Calculated properties

## BaTeCl6 (C2)
PET-MAD-S 1.6 (machine-learned potential) results
average volume per atom: 30.2 Å³/atom

## ordered FeGa0.2Al0.8 (P4/mmm, no. 123)
SevenNet-l3i5 (machine-learned potential) results
average volume per atom: 11.9 Å³/atom

## InGa3PNBi2 (Pmm2, no. 25)
PET-OMAD-S (machine-learned potential) results
average volume per atom: 23.0 Å³/atom

## HgMn3Se3Te (P3m1, no. 156), spins ferromagnetic
DFT (PBEsol) results
average volume per atom: 26.8 Å³/atom

## InGa2AlP2N2 (P2, no. 3)
r2SCAN meta-GGA results
average volume per atom: 16.4 Å³/atom

## VTi2Si2C5 (P3m1, no. 156), +1.5% biaxial strain in the (11-20) plane
MACE-MPA-0 (machine-learned potential) results
average volume per atom: 12.0 Å³/atom

## TaMo6 (Fmmm, no. 69)
HSE06 hybrid DFT results
average volume per atom: 15.7 Å³/atom

## Nb4CrCN4 (I4mm, no. 107)
SevenNet-l3i5 (machine-learned potential) results
average volume per atom: 11.0 Å³/atom

## LiScPdGe (P-43m, no. 215), -1.5% biaxial strain in the (111) plane
r2SCAN meta-GGA results
average volume per atom: 16.1 Å³/atom

## Ba5As3 (P63/mcm, no. 193)
DFT (PBEsol) results
average volume per atom: 36.4 Å³/atom

## Ag2VPO6 (C2/m, no. 12), -1% biaxial strain in the (100) plane
HSE06 hybrid DFT results
average volume per atom: 12.4 Å³/atom
experimental value: unstrained Ag2VPO6 (C2/m): volume 12.33 Å³/atom (diffraction)

## TlSe-type In0.5Ga0.5Te (I4/mcm, no. 140)
DFT (PBEsol) results
average volume per atom: 28.5 Å³/atom